Computed values

Crystal  Symmetry  Functional  Remark  Result  experiment
Rb10O3Br4  I4/mmm  r2SCAN+rVV10  -  calculated smallest direct gap 0.80 eV  -
Ba(OH)Br·2H2O  P4/nmm  r2SCAN+rVV10  -  electron eff. mass (ab plane) 0.47 m₀; electron effective mass along the c axis 5.8 m₀  -
Ba1 F1 Sb1 Se2  P-1  r2SCAN+rVV10  -  mean atomic volume 27.1 A^3/atom  volume 26.88 Å³/atom (293 K, diffraction)
Sn2OBrF  Cmme  r²SCAN  -  electric field gradient Vzz at Br 4.68 ×10²¹ V/m²; quadrupole asymmetry parameter for bromine 0.77; magnitude of the Br quadrupole coupling constant 34.9 MHz; highest Br NQR frequency 19.1 MHz; electric field gradient Vzz at F -2.03 ×10²¹ V/m²; quadrupole asymmetry parameter for fluorine 0.68  -
Ba2 Cu2 Mg1  P4/mbm  r²SCAN  elastically unstable  crystallographic density Dx 4.62 g/cm3  -
Al14 Ca11 O32  C2  r²SCAN  -  bulk modulus B0 98 GPa  -
Pt2CoGa  I4/mmm  r²SCAN  -  platinum 5d density of states at the Fermi energy per eV per platinum atom 0.15; cobalt 3d density of states at the Fermi energy per eV per cobalt atom 0.34; gallium 4s density of states at the Fermi energy per eV per gallium atom 0.033; gallium 4p density of states at the Fermi energy per eV per gallium atom 0.17  -
Ag2NiVSe4  P-42m  r2SCAN+rVV10 shifted to the HSE06 gap  -  index of refraction at 589 nm for light polarized perpendicular to the c-axis 1.98; refractive index at 589 nm for light polarized along c 2.81  -